β-NaN3 by r2SCAN meta-GGA → ion-clamped dielectric constant 2.27, wavenumber of the lowest optical phonon at the Γ point 124 cm-1, highest phonon frequency at Γ with the non-analytical term correction 2273 cm-1, average frequency ω_avg of the polar lattice vibrations 206 cm-1 [observed: electronic permittivity = 2.2]
CdCl2 (R-3m) by r2SCAN meta-GGA → ion-clamped dielectric constant 3.23
Pb2HfS4 (Cmce) by r2SCAN meta-GGA → ion-clamped dielectric constant 9.82
orthorhombic KGe7As8P3 (Pmc2_1, No. 26) by r2SCAN meta-GGA → ion-clamped dielectric constant 7.83
wolframite-type ScTaO4 by r2SCAN meta-GGA → ion-clamped dielectric constant 4.67
triclinic Mg(BF4)2 (P1, No. 1) by r2SCAN meta-GGA → ion-clamped dielectric constant 1.88
tetragonal KVWO6 (P4_1, No. 76) by r2SCAN meta-GGA → ion-clamped dielectric constant 4.48, minimum optical vibrational frequency 21 cm-1, highest phonon frequency at Γ with the non-analytical term correction 979 cm-1, negative-permittivity bandwidth in the 770–1250 cm⁻¹ range 57 cm-1
orthorhombic TlCdCl3 (Pnma, No. 62) by r2SCAN meta-GGA → ion-clamped dielectric constant 3.94
orthorhombic NaAlSiO4 (Pna2_1, No. 33) by r2SCAN meta-GGA → ion-clamped dielectric constant 2.33
orthorhombic BrCl (Cmcm, No. 63) by r2SCAN meta-GGA → ion-clamped dielectric constant 5.17
tetragonal ZrTi2O6 (I-42d, No. 122) by r2SCAN meta-GGA → ion-clamped dielectric constant 5.87, minimum optical vibrational frequency 61 cm-1, highest phonon frequency at Γ with the non-analytical term correction 807 cm-1, largest principal refractive index 2.54, maximum principal-axis Born charge Z* for Zr 6.89 e
tetragonal Ra2SrI6 (I4/mmm, No. 139) by r2SCAN meta-GGA → ion-clamped dielectric constant 3.53
NaPb2Br5 (C2/c) by r2SCAN meta-GGA → ion-clamped dielectric constant 4.93
cubic Ba4PtS3 (Pm-3m, No. 221) by r2SCAN meta-GGA → ion-clamped dielectric constant 5.51, minimum optical vibrational frequency 48 cm-1, highest phonon frequency at Γ with the non-analytical term correction 228 cm-1, largest principal refractive index 2.35, average Born effective charge of Pt -2.24 e
La4Ti3O12 (R-3) by r2SCAN meta-GGA → ion-clamped dielectric constant 5.50, wavenumber of the lowest optical phonon at the Γ point 86 cm-1, highest phonon frequency at Γ with the non-analytical term correction 756 cm-1, average frequency ω_avg of the polar lattice vibrations 131 cm-1
tetragonal Ca7Mg5Te4O24 (P-4, No. 81) by r2SCAN meta-GGA → ion-clamped dielectric constant 3.43, wavenumber of the lowest optical phonon at the Γ point -60 cm-1, highest phonon frequency at Γ with the non-analytical term correction 810 cm-1
orthorhombic Cs2ZrO3 (Cmcm, No. 63) by r2SCAN meta-GGA → ion-clamped dielectric constant 3.33, wavenumber of the lowest optical phonon at the Γ point 45 cm-1, highest phonon frequency at Γ with the non-analytical term correction 725 cm-1, average frequency ω_avg of the polar lattice vibrations 62 cm-1, phonon contribution to the static relative permittivity 10.3
rhombohedral Na2TlBiSe4 (R-3m, No. 166) by r2SCAN meta-GGA → ion-clamped dielectric constant 9.24, minimum optical vibrational frequency 31 cm-1, highest phonon frequency at Γ with the non-analytical term correction 198 cm-1, average Born effective charge of Tl 3.70 e, largest principal refractive index 3.25
orthorhombic NdTaO4 (Cmc2_1, No. 36) by r2SCAN meta-GGA → ion-clamped dielectric constant 4.63, wavenumber of the lowest optical phonon at the Γ point 61 cm-1, highest phonon frequency at Γ with the non-analytical term correction 855 cm-1, average frequency ω_avg of the polar lattice vibrations 103 cm-1 [observed: NdTaO4 (M-type fergusonite, I2/a, C2/c): electronic permittivity = 4.57 (ceramic, 300 K, infrared reflectivity fit)]
rhombohedral ScCl3 (R-3, No. 148) by r2SCAN meta-GGA → ion-clamped dielectric constant 3.27
trigonal PbF2 (P-3m1, No. 164) by r2SCAN meta-GGA → ion-clamped dielectric constant 3.44 [observed: PbF2 (phase not stated): electronic permittivity = 3.08]
rhombohedral Bi2MgO3(TeO3) (R3, No. 146) by r2SCAN meta-GGA → ion-clamped dielectric constant 4.38, wavenumber of the lowest optical phonon at the Γ point 93 cm-1, highest phonon frequency at Γ with the non-analytical term correction 776 cm-1
cubic ordered Sr0.75Ca0.25F2 (Pm-3m, No. 221) by r2SCAN meta-GGA → ion-clamped dielectric constant 2.17, minimum optical vibrational frequency 113 cm-1, frequency of the highest phonon mode 409 cm-1
trigonal MgBe2N2 (P-3m1, No. 164) by r2SCAN meta-GGA → ion-clamped dielectric constant 4.37, minimum optical vibrational frequency 329 cm-1, highest phonon frequency at Γ with the non-analytical term correction 980 cm-1, polar coupling factor 1/ε(∞) − 1/ε(0) 0.142
orthorhombic CsUVO6 (Pbcm, No. 57) by r2SCAN meta-GGA → ion-clamped dielectric constant 3.82, wavenumber of the lowest optical phonon at the Γ point -18 cm-1, highest phonon frequency at Γ with the non-analytical term correction 1043 cm-1, maximum principal-axis Born charge Z* for V 7.81 e, largest principal refractive index 2.10
Ra2SrBr6 (P-62m) by r2SCAN meta-GGA → ion-clamped dielectric constant 3.48
monoclinic Pb2SnBr6 (C2/m, No. 12) by r2SCAN meta-GGA → ion-clamped dielectric constant 5.48
tetragonal LiBF4 (I-4, No. 82) by r2SCAN meta-GGA → ion-clamped dielectric constant 1.55, wavenumber of the lowest optical phonon at the Γ point 59 cm-1, highest phonon frequency at Γ with the non-analytical term correction 1151 cm-1, average frequency ω_avg of the polar lattice vibrations 157 cm-1
orthorhombic RbAuTe (Pmma, No. 51) by r2SCAN meta-GGA → ion-clamped dielectric constant 6.19
cubic K2ScTcO6 (Fm-3m, No. 225) by r2SCAN meta-GGA → ion-clamped dielectric constant 6.11, minimum optical vibrational frequency 143 cm-1, highest phonon frequency at Γ with the non-analytical term correction 847 cm-1, largest principal refractive index 2.47, maximum principal-axis Born charge Z* for Sc 6.54 e
tetragonal LiRaCl3 (I4/mcm, No. 140) by r2SCAN meta-GGA → ion-clamped dielectric constant 3.12, wavenumber of the lowest optical phonon at the Γ point 27 cm-1, highest phonon frequency at Γ with the non-analytical term correction 333 cm-1, average frequency ω_avg of the polar lattice vibrations 79 cm-1
monoclinic Ba(SCN)Cl (P2_1/m, No. 11) by HSE06 hybrid DFT → ion-clamped dielectric constant 3.12, wavenumber of the lowest optical phonon at the Γ point 58 cm-1, highest phonon frequency at Γ with the non-analytical term correction 2198 cm-1